Within r²SCAN, Rh18Zn10GeB8 (P4/mbm) is found to have a B0 of 217 GPa.
Within r²SCAN, L12 NbCo3 (Pm-3m) (without spin polarization) is found to have a mass density of 9.59 g/cm^3, a cohesive energy Ec of 5.13 eV per atom and a total DOS at the Fermi energy of 0.667 per eV per atom.
CdBeSe2 (I-42d) was studied in HSE06, where its calculated minimum direct energy gap equals 2.77 eV and its calculated E_gap with SO coupling equals 2.65 eV.
Al5As3S3 (Cm) was studied in HSE06+D3, where its net spin moment equals 0.00 μB/atom.
Within r²SCAN, Hf2TcFe3 (P63/mmc) is found to have a ΔHf of -0.26 eV per atom.
MnNi2 (I4_1/amd) was studied in r²SCAN, where its minimum anti-site pair energy equals 0.35 eV.
Y2C (R-3m) was studied in LDA, where its mean atomic volume equals 21.6 Å3/atom. Experimentally, it has a volume of 22.71 Å³/atom (diffraction).
Cu2CdGeTe4 (I-4) (face: (0 0 1)) was studied in r2SCAN+rVV10, where its Wulff-shape surface energy Σγ_hkl A_hkl/ΣA_hkl equals 0.50 J m⁻², its area fraction of the dominant facet family in the Wulff shape equals 24 %, its Wulff shape flatness equals 1, its Wulff shape elongation equals 1.09, its Wadell sphericity of the Wulff polyhedron equals 0.96 and its formation energy ΔEf for a 5 nm crystallite equals -0.075 eV per atom.
Within r²SCAN, Mg2HgZn2Se5 (I-4m2) is found to have a B0 of 55 GPa.
Within r²SCAN, the point defect P_i in Y3TaN4 (Cmmm) (remark: with the framework broken) is found to have a P binding energy (one added atom) of -3.85 eV.
Within r²SCAN, the (100) surface of Th (Fm-3m) is found to have a vacuum work function of 3.43 eV. In the lab, Th (Fm-3m) shows a work function of 3.4 eV (Richardson-Dushman fit, thermionic emission).
Within r²SCAN, the (010) surface of HfTi3N (Pmn21) is found to have a surface formation energy of 2.04 J m⁻².
Within r2SCAN+rVV10, AlS (aluminium monosulfide) (R-3m) is found to have a shear modulus of 21 GPa and a tensile modulus of 53 GPa.
The (103) surface of MgZn3Te4 (I-42m) was studied in r²SCAN, where its surface formation energy equals 0.45 J m⁻².
MgGa2SiN4 (I-42m) was studied in a calculation of effective masses (r2SCAN on HSE06's structure, without spin-orbit coupling), where its DOS effective mass of electrons mde equals 0.28 m0, its hole density-of-states effective mass equals 1.90 m0, its average effective mass of holes equals 1.24 m0, its minimum energy separation to the next conduction band for states near the CBM equals 0.55 eV, its m*e along the lightest axis equals 0.27 m0 and its electron effective mass in the heaviest direction equals 0.32 m0.
AgPbSbS3 (P2_1/c) was studied in r²SCAN, where its net spin moment equals 0.00 μB/atom.
Within the study of a defect (r2SCAN, against HSE06's band edges), the point defect Ce_Ta in M'-yttrium orthotantalate is found to have a ΔHf of the defect at EF = E_VBM + Eg/2 in its most favorable growth limit of 0.58 eV.
Within r2SCAN, against HSE06's band edges, Pd on Si's site in 8H-SiC (P63mc) is found to have a donor transition level below the conduction band minimum of 1.47 eV and an acceptor ionisation energy (EA − EV) of 1.75 eV.
Within r2SCAN+rVV10, Sc7Pt2Te2 (Imm2) is found to have a ΔHf of -1.06 eV per atom.
CdZn2S3 (Cc) was studied in HSE06, where its ΔHf equals -0.90 eV per atom.
The (103) surface of PbLu2O2 (I4/mmm) was studied in r²SCAN, where its vacuum work function equals 3.49 eV.
Co3O2F4 (P2_1/c) was studied in r2SCAN+rVV10, where its shear modulus equals 54 GPa and its tensile modulus equals 144 GPa.
Rb3(SH)S (P2_1/c) was studied in r2SCAN+rVV10, where its mass density equals 2.91 g/cm^3, its energy above the lowest-energy combination of other phases equals 37 meV atom⁻¹ and its cohesive energy Ec equals 2.87 eV per atom.
Mn9Co8CdAl18 (C2/m) was studied in r²SCAN, where its B0 equals 104 GPa.